Calculations on BaHgF2Cl2 [R-3m] with GGA-PBEsol (remark: without LO-TO splitting) yield a highest zone-center phonon of 328 cm⁻¹. Calculations on AuInSn2 [#164] with PET-MAD-S 1.6 (machine-learned potential) (remark: without LO-TO splitting) yield a highest zone-center phonon of 138 cm⁻¹. Calculations on YScAlN3 [P3m1] with GGA-PBE (remark: without LO-TO splitting) yield a highest zone-center phonon of 647 cm⁻¹. With PET-OMat-S (machine-learned potential), we obtain for SnSb (tin antimonide) [#191] (pressurized to 1.5 GPa) (remark: without LO-TO splitting) a highest zone-center phonon of 123 cm⁻¹. Calculations on a 2D sheet of InTe (indium monotelluride) (biaxially strained in plane by +1%) with PET-OMat-S (machine-learned potential) (remark: without LO-TO splitting) yield a highest zone-center phonon of 190 cm⁻¹. With vdW-DF-cx, we obtain for HfW3C2 [P63/mmc] (remark: without LO-TO splitting) a highest zone-center phonon of 687 cm⁻¹. Calculations on NaLiFe2As2 [#99] with MACE-MPA-0 (machine-learned potential) (remark: without LO-TO splitting) yield a highest zone-center phonon of 249 cm⁻¹. With PBE+D3, we obtain for layered hexagonal aluminum nitride (remark: without LO-TO splitting) a highest zone-center phonon of 692 cm⁻¹. Experiment gives AlN (F-43m) a highest zone-centre phonon of 646 cm⁻¹ (film, infrared spectroscopic ellipsometry). Calculations on ZrWS2 [#25] with GFN1-xTB (tight binding) (remark: doubtful: it relaxed to a cell whose proportions differ from the given one's by over 8%; without LO-TO splitting) yield a highest zone-center phonon of 259 cm⁻¹. With MACE-MPA-0 (machine-learned potential), we obtain for VWO5 [I4mm] (remark: without LO-TO splitting) a highest zone-center phonon of 914 cm⁻¹. Calculations on B2 LaMg [#221] with vdW-DF-cx (remark: without LO-TO splitting) yield a highest zone-center phonon of 210 cm⁻¹. With GGA-PBE, we obtain for PbGeO4 [#65] (remark: without LO-TO splitting) a highest zone-center phonon of 666 cm⁻¹. With LDA, we obtain for rock-salt scandium nitride [#225] (remark: without LO-TO splitting) a highest zone-center phonon of 316 cm⁻¹. As measured, ScN (Fm-3m) has a highest zone-centre phonon of 340.7 cm⁻¹ (film, spectroscopic ellipsometry). Calculations on Ga4TeSe2S [#160] with PET-MAD-S 1.6+D3(BJ) (machine-learned potential) (remark: without LO-TO splitting) yield a highest zone-center phonon of 320 cm⁻¹. Calculations on BN [P-6m2] with vdW-DF-C09 (remark: without LO-TO splitting) yield a highest zone-center phonon of 1400 cm⁻¹. In the lab, BN (hexagonal, AA' stacking, P63/mmc) shows a highest zone-centre phonon of 1366 cm⁻¹ (Raman spectroscopy). With PET-OMat-S (machine-learned potential), we obtain for Ru2IrNi [P3m1] (remark: without LO-TO splitting) a highest zone-center phonon of 267 cm⁻¹. Calculations on a sheet of WMoS2Se2 (+0.8% biaxial strain in its plane) with Stillinger-Weber (force field) (remark: without LO-TO splitting) yield a highest zone-center phonon of 486 cm⁻¹. Calculations on δ′-niobium nitride (ε_biax = +1.6% in the (0001) plane) with r²SCAN (remark: without LO-TO splitting) yield a highest zone-center phonon of 648 cm⁻¹. With SevenNet-l3i5 (machine-learned potential), we obtain for In2BiSe4 [#126] (remark: without LO-TO splitting) a highest zone-center phonon of 223 cm⁻¹. Calculations on Tl2InGaSe4 [#121] ([001] axis strained uniaxially by +4.5%) with GGA-PBE (remark: without LO-TO splitting) yield a highest zone-center phonon of 228 cm⁻¹. Calculations on InAlO3 [R3m] (+1.6% uniaxial strain along [0001], other dimensions held) with GGA-PBE (remark: without LO-TO splitting) yield a highest zone-center phonon of 607 cm⁻¹. With SevenNet-0 (machine-learned potential), we obtain for PbBi2RuO6 [#25] (remark: doubtful: it relaxed to a cell whose proportions differ from the given one's by over 8%; without LO-TO splitting) a highest zone-center phonon of 696 cm⁻¹. With SevenNet-0 (machine-learned potential), we obtain for Ga2Al3BN6 [#8] (remark: without LO-TO splitting) a highest zone-center phonon of 865 cm⁻¹. With GGA-PBE, we obtain for Nb2C [P-3m1] (+0.8% biaxial strain in the (0001) plane) (remark: without LO-TO splitting) a highest zone-center phonon of 595 cm⁻¹.